According to MACE-MPA-0 (machine-learned potential), CuAgB<sub>2</sub>Se<sub>4</sub> (space group I-4, no. 82) has a volume of 18.6 Å³ per atom.
According to r2SCAN, ScTaNi₄Ga₂ (space group Amm2) has a volume of 13.8 Å³ per atom.
At the PET-OMat-S (machine-learned potential) level, La<sub>2</sub>CoRhO<sub>6</sub> (space group R-3, no. 148) shows a volume of 12.5 Å³ per atom.
According to EAM (force field), Ti<sub>4</sub>CoNiAl<sub>5</sub> (space group Pm, no. 6) (remark: doubtful: it relaxed to a cell whose proportions differ from the given one's by over 8%) has a volume of 16.6 Å³ per atom.
At the HSE06 level, HfO<sub>2</sub> (space group Pca2<sub>1</sub>, no. 29) shows a volume of 11.1 Å³ per atom. When HfO2 (P21/c) is measured, the volume is 11.53 Å³/atom (diffraction).
At the r2SCAN level, MgIn<sub>4</sub>GaO<sub>8</sub> (space group R3m, no. 160) shows a volume of 13.0 Å³ per atom.
According to r2SCAN, RbKZn<sub>2</sub>P<sub>2</sub> (space group P-3m1, no. 164) has a volume of 25.1 Å³ per atom.
According to HSE06, CsKRb<sub>2</sub>Ca<sub>4</sub>As<sub>4</sub> (space group I4mm, no. 107) has a volume of 35.4 Å³ per atom.
According to PET-MAD-S 1.6 (machine-learned potential), ordered V<sub>2</sub>Al<sub>0.5</sub>Ga<sub>2.5</sub> (space group P1, no. 1) has a volume of 14.3 Å³ per atom.
At the MACE-MPA-0 (machine-learned potential) level, SrPd<sub>3</sub>Ag<sub>2</sub> (space group P6/mmm, no. 191) shows a volume of 20.3 Å³ per atom.
According to r2SCAN, Ti<sub>2</sub>Ru<sub>3</sub>Ni<sub>2</sub>Al<sub>3</sub> (space group C2/m, no. 12) has a volume of 13.2 Å³ per atom.
According to PBEsol, AlMgZnSbO<sub>6</sub> (space group R3, no. 146) has a volume of 10.1 Å³ per atom.